Benchmark for CsY(SeO3)2 (Pa-3)

Volume: calculated: r2SCAN 17.37 Å³/atom | expt.: 17.10 Å³/atom (298 K, diffraction)